Q: What does DFT-PBEsol give for Mo3TiN4 (#164)?
A: The atomic volume is 10 Å³ per atom.

Task: estimate the vdW-DF3-opt1 result for BTe (Fmm2).
Answer: atomic volume 21 Å³ per atom

Q: What does PET-OMat-S (machine-learned potential) give for Al2CuPS2 (#119)?
A: The atomic volume is 19 Å³ per atom.

Task: estimate the hybrid DFT (HSE06) result for IrRuMnNb (#216) (biaxial ε_∥ = +0.5%, (111) plane).
Answer: atomic volume 15 Å³ per atom

Q: What does hybrid DFT (HSE06) give for Na4OBr2 (#139)?
A: The atomic volume is 22 Å³ per atom.
Experiment gives it a volume of 21.77 Å³/atom (diffraction).

Q: What does DFT-PBEsol give for BiNa2Cs (#225)?
A: The atomic volume is 34 Å³ per atom.

Task: estimate the hybrid DFT (HSE06) result for Ta2Y3La2O12 (#12).
Answer: atomic volume 14 Å³ per atom

Task: estimate the DFT-PBEsol result for WGeSi (#12).
Answer: atomic volume 14 Å³ per atom

Q: What does DFT-PBEsol give for NbReB2 (#38)?
A: The atomic volume is 10 Å³ per atom.

Task: estimate the r2SCAN+D3(BJ) result for MoZrS4 (#6).
Answer: atomic volume 20 Å³ per atom

Task: estimate the PET-OMat-S (machine-learned potential) result for Mo4WTa (#65) (biaxial ε_∥ = -2%, (010) plane).
Answer: atomic volume 16 Å³ per atom

Q: What does DFT-PBEsol give for NiAs-type NbS (P63/mmc) (started as NiAs type)?
A: The atomic volume is 15 Å³ per atom.
Measurements on it find a volume of 15.42 Å³/atom (diffraction).

Task: estimate the DFT (LDA) result for Al2Pd (#225).
Answer: atomic volume 17 Å³ per atom

Q: What does r2SCAN+D4 give for LaAg2Ca (#225)?
A: The atomic volume is 26 Å³ per atom.

Task: estimate the DFT (r2SCAN) result for Cu5Ta (#189).
Answer: atomic volume 13 Å³ per atom

Q: What does r2SCAN+D4 give for Zn2Si (#225) (biaxial ε_∥ = +2%, (001) plane)?
A: The atomic volume is 17 Å³ per atom.